Simulation summary

crystal, symmetry, case, method, remark, result, measured
orthorhombic Nb3TaO8, Cmmm, "substitutional Cl on the O site (site 2 of 3), sublattice concentration 1/16", DFT (PBE), -, ΔE_sub 2.71 eV, -
BaSrLiReO6, F-43m, "Mo substituting for Re, 1 in 4", PET-OMAD-S+D3(BJ) (machine-learned potential), -, ΔE_sub -0.22 eV, -
Tl3GeF7, P4/mbm, -, r2SCAN meta-GGA, -, ΔE_f -2.35 eV per atom, -
trigonal Ga2InAsSb2, P3m1, -, DFT-LDA, -, average DOS within approximately ±0.4 eV of the Fermi level 0.091 states/eV per atom, -
hcp Li(0001), -, film 15.0 angstroms in thickness, r2SCAN meta-GGA, -, vacuum work function 3.26 eV, Li (Im-3m): work function = 2.93 eV
TaW, Cmmm, "(100) surface, 9.6 Å film", EAM (force field), -, γ_surf 2.65 J/m², -
MgZn3S2Se2, P3m1, "(11-20) surface, 3.9 Å film", DFT (PBEsol), -, calculated lowest direct band-gap energy E_dir 3.011 eV, -
orthorhombic LiB2C4, Cmmm, -, SCAN, -, average DOS within approximately ±0.4 eV of the Fermi level 0.165 states/eV per atom, -
tetragonal Ag3Cu5, I4/mmm, -, WC, -, V/N 13.6 Å³/atom, -
monoclinic SnGe7Si2, Cm, -, r2SCAN meta-GGA, -, a-axis length 6.995 angstrom; cell length b 4.036 angstrom; lattice parameter c 16.70 angstrom, -
orthorhombic AlGaN2, C222, "neutral N interstitial, biaxial ε_∥ = -1.5% in (110) ({100} in cubic indices), 32 atoms/cell", HSE06@PBE, -, calculated energy separation between the highest filled and lowest empty states 1.769 eV; net magnetic moment of the simulation cell (spin only) 1 Bohr magnetons; maximum local spin moment 0.158 Bohr magnetons, -
tetragonal Al6NbTa, P4/mmm, "neutral vacant Al site (next to 8 Al and 4 Ta), 32-atom simulation cell", DFT (PBE), -, average outward breathing displacement of the defect's nearest neighbours -0.028 angstrom; largest displacement magnitude among host-lattice atoms 0.060 angstrom, -
rhombohedral ZrHfAl4C5, R3m, "neutral Hf on the Al site (site 1 of 4), 33-atom simulation cell", DFT-LDA, -, average outward breathing displacement of the defect's nearest neighbours 0.072 angstrom; largest displacement magnitude among host-lattice atoms 0.183 angstrom, -
rhombohedral Cd4MgSe5(11-20), R3m, film 8.7 angstroms in thickness, DFT (PBE), -, electron affinity χ 4.28 eV, -
CaH2O2, P-3m1, "sheet, 3 layers", r2SCAN+D3(BJ), -, electron affinity χ 0.66 eV, -
monoclinic ZnHg2Te3, C2, "substitutional Au on the Hg site, sublattice concentration 1/8", r2SCAN meta-GGA, doubtful: it includes the strain energy of another functional's geometry, ΔE_sub 0.63 eV, -